DFT results

CaH2CdO2Cl2 (space group P3m1, #156), neutral hydrogen monovacancy (V_H) (site 2 of 2), 32-atom cell, from the pure elements; r2SCAN meta-GGA; energy of formation: 2.9 eV
Mg3Au2In (space group P4/mmm), (101) surface, 6.3 Å film; HSE03+SOC (remark: doubtful: it includes the strain energy of another functional's geometry); surface energy γ: 0.9 J/m²
CoAlCl6, sheet; HISS; VBM depth below vacuum: 9.2 eV
ZrNb5Au2 (space group P-4m2, #115); MACE-MPA-0 (machine-learned potential); formation energy per atom: -0.1 eV/atom
CdHg2Zn2Se5 (space group F222, #22), substitutional antimony on the selenium site (Sb_Se) (next to 2 Hg and 2 Zn), 1 in 15; r2SCAN meta-GGA; lattice parameter a: 5.926 angstrom; b-axis length: 5.921 angstrom; cell length c: 30.61 angstrom; ⟨d⟩ from the doped site to its 4 NNs: 2.648 angstrom; lattice volume change on a per-atom basis: 1.293 %
NaAgF2(100) surface (space group C2/m, #12), 5.4 Å film; SevenNet-l3i5 (machine-learned potential); surface energy γ: 0.2 J/m²
BaSrCaPbSe4 (space group P2/m, #10); PBEsol+D3(BJ) (remark: doubtful: it includes the strain energy of another functional's geometry); formation energy per atom: -1.6 eV/atom
β-indium(II) selenide, substitutional tellurium on the indium site (Te_In), 1 in 16; r2SCAN+D3(BJ); net spin magnetic moment per cell: 1 μB; largest atomic spin magnetic moment: 0.323 μB
MnCo4Ni8 (space group C2/m), (100) surface, 7.8 Å film; DFT (PBEsol); magnetization M: 1.2 Bohr magnetons per atom
LaCuNiGe2 (space group Cmme, #67); r2SCAN+SOC; N(E) within ~0.4 eV of EF: 0.414 states/eV per atom
LaCu2Sb2S2O4 (space group I4/mmm), neutral Cu vacancy, 44-atom cell; r2SCAN+D3(BJ); N(E) within ~0.4 eV of EF: 0.363 states/eV per atom
Co3NiIn12 (space group Amm2, #38); PET-OMat-S (machine-learned potential); bulk modulus B: 66 GPa
NiAu2Sn4 (space group C2/m), (001) surface, 5.8 Å film; r2SCAN meta-GGA; surface energy γ: 0.8 J/m²
PdAu2Sn4(010) surface (space group C2/m, #12), 10.4 Å film; r2SCAN meta-GGA; nearest-neighbor distance averaged over all atoms: 2.698 angstrom; slab thickness d between the centres of the outermost atoms: 8.480 angstrom; shortest interatomic contact: 2.657 angstrom
SrPdF6 (space group R-3m), (11-20) surface, 14.5 Å film; HSE06 hybrid DFT; electron affinity (EA): 6.1 eV
ordered Mg0.5Zn2.5Hf2(110) surface (space group P4/mmm, #123), 9.1 Å film; optPBE-vdW (remark: doubtful: it includes the strain energy of another functional's geometry); surface energy γ: 1.5 J/m²
LaCoPoO6 (space group P312), (11-20) surface, 10.4 Å film; vdW-DF2 (remark: doubtful: it includes the strain energy of another functional's geometry); surface energy γ: 0.8 J/m²
aluminium, (0001) film, about 14 Å thick, with Ti for the outermost Al; DFT (PBEsol); nearest-neighbor distance averaged over all atoms: 2.806 angstrom; height difference Δz between the highest and lowest atoms: 11.78 angstrom; distance from a substituent to the closest unsubstituted atom of the slab: 2.794 angstrom
chalcopyrite cadmium germanium diphosphide (space group I-42d, #122), substitutional palladium on the germanium site (Pd_Ge), 6.25% Pd; vdW-DF2 (remark: doubtful: the moment doesn't fit the electron count, so bands are partly filled on this k-mesh); net spin magnetic moment per cell: 1.567 μB; largest atomic spin magnetic moment: 0.365 μB
pyrite-type palladium dinitride, neutral palladium monovacancy (V_Pd), 48-atom cell, Pd-rich; r2SCAN+D3(BJ)-ATM (remark: doubtful); energy of formation: -0.1 eV
BaZn3Al4 (space group P4/mmm, #123), substitutional lead on the aluminum site (Pb_Al), 1 in 16; HSE06 hybrid DFT; N(E) within ~0.4 eV of EF: 0.294 states/eV per atom
Mg2Au3Cu(010) surface (space group Cmmm, #65), 20.2 Å film; MS-B86bl; E_vac − EF: 4.2 eV
VHfTaC3 (space group I4mm), (110) surface, 6.6 Å film; HSE03; E_vac − EF: 3.4 eV
monoclinic caesium tetraiodocadmate (space group P2_1/m, #11); DFT (PBEsol); lattice parameter a: 7.872 angstrom; b-axis length: 8.287 angstrom; cell length c: 10.84 angstrom; vs measured: a = 7.827, b = 8.397, c = 11.05 Å (diffraction, on the paper's own axes)